Calculated properties

Calculations on trigonal Sc2AlN3 in P-3m1 (+0.8% biaxial strain in the (0001) plane) with DFT (PBEsol) yield an atomic volume of 10 Å^3/atom.

With r2SCAN meta-GGA, we obtain for hexagonal Ti2Te in P6_3/mmc (remark: without LO-TO splitting) a top zone-centre optical mode of 321 1/cm.

With PBEsol+D3(BJ), we obtain for orthorhombic LaAgCuZn3 in Amm2 a calculated band gap of 0.0 eV.

Calculations on triclinic ordered Zn1.5Cd0.5AlPN4 in P1 with DFT (PBEsol) yield an enthalpy of formation of -0.7 eV/atom.

With PET-OMAD-S+D3(BJ) (machine-learned potential), we obtain for monoclinic CaO2 (calcium peroxide) in C2/c a mean κ_lat (T = 300 K) of 11.31 W/(m K) and an orientation-averaged phonon thermal conductivity at room temperature for isotopically pure material of 11.43 W/(m K).

With r2SCAN+D3(BJ)-ATM+SOC, we obtain for Pt6MgAl in Fm-3m an enthalpy of formation of -0.7 eV/atom.

Calculations on rhombohedral ordered In0.6Al0.4As0.2Sb0.8 in R3m (+1% biaxial strain in the (10-10) plane) with r2SCAN meta-GGA yield an atomic volume of 32 Å^3/atom.

Calculations on hexagonal Nb4AuSiC2 in P-6m2 with DFT (PBEsol) yield an electrical resistivity at 300 K of 50 micro-ohm cm.

With DFT (PBEsol), we obtain for trigonal BaRhO6I in P312 a Debye temperature (elastic) of 355.2 K.

Calculations on VFeCoGa in F-43m with DFT (PBEsol) yield an electronic density of states near the Fermi level (within about 0.2 eV) of 0.816 states/eV per atom, an average Fermi velocity of 1.502 10⁵ m/s, a spin polarization near E_F of 81.19 % and a largest atomic spin magnetic moment of 0.565 μ_B.

Calculations on Ag3Al5 in Amm2 with HISS yield an electronic density of states near the Fermi level (within about 0.2 eV) of 0.221 states/eV per atom.

With r2SCAN+rVV10, we obtain for tetragonal YRuSi in P4/nmm (on the lattice of YNiSi) an electronic density of states near the Fermi level (within about 0.2 eV) of 0.664 states/eV per atom.

Calculations on tetragonal Ba4PbTe5 in I4/mmm with DFT (PBEsol) yield a lowest optical phonon frequency at Γ (imaginary shown as negative) of -52.22 1/cm, an average ε_∞ of 8.617 and a n_avg (long-wavelength limit, mean over directions) of 2.935.

Calculations on α-Ta2C in P-3m1 (-0.8% biaxial strain in the (11-20) plane) with DFT-LDA (remark: doubtful) yield an average Fermi velocity of 3.945 10⁵ m/s.

Calculations on rhombohedral ordered Ni3Te1.5Se0.5 in R3 with DFT (PBEsol) yield an electronic density of states near the Fermi level (within about 0.2 eV) of 0.368 states/eV per atom, a modulus of rigidity (Hill average) of 45.77 GPa, a Hill Young's modulus E_H of 120.8 GPa, a C11 of 182.1 GPa, a C12 of 99.70 GPa and a C13 of 65.27 GPa.

With EAM (force field), we obtain for L12 Au3Cu (+2.4% shear strain between [110] and [001]) a strain energy of 1.379 meV atom⁻¹ and a shear stress of 1.199 GPa.

Calculations on monoclinic LuGa3SiGe3O14 in C2/m with SevenNet-0 (machine-learned potential) yield a B_0 of 192 GPa.

As measured, unstrained HfO2 (P21/c) has a volume of 11.53 Å³/atom (diffraction). With DFT (PBEsol), we obtain for polar orthorhombic hafnium oxide in Pca2_1 (-3% uniaxial strain along [010]) an atomic volume of 11 Å^3/atom.

When BeO (P63mc) is measured, the band gap is 10.6 eV. Calculations on wurtzite beryllium oxide in P6_3mc with mBJ yield a calculated band gap of 9.6 eV.

Experiment gives Au (Fm-3m) a bulk modulus of 169 GPa (298 K). Calculations on 2H-gold with DFT (PBEsol) yield a B_0 of 174 GPa.

With LAK, we obtain for rhombohedral Zr2AlB6 in R-3m an electronic density of states near the Fermi level (within about 0.4 eV) of 0.152 states/eV per atom and an energy relative to the composition-weighted average of ZrB2 and AlB2 in their P6/mmm forms of 63.85 meV atom⁻¹.

With SCAN, we obtain for tetragonal TaWV2Ge2 in P4mm an atomic volume of 15 Å^3/atom.

Calculations on TaNO in I41md (-4.5% biaxial strain in the (001) plane) with optB88-vdW yield a strain energy of 56.18 meV atom⁻¹ and a ⟨σ_∥⟩ (tension positive) of -13.39 GPa.

Calculations on tetragonal MgInZr8Au2 in I4/mmm with DFT (PBEsol) yield an electronic density of states near the Fermi level (within about 0.4 eV) of 0.885 states/eV per atom, a modulus of rigidity (Hill average) of 34.94 GPa, a Hill Young's modulus E_H of 93.81 GPa, a C11 of 121.0 GPa, a C12 of 74.39 GPa and a C13 of 96.68 GPa.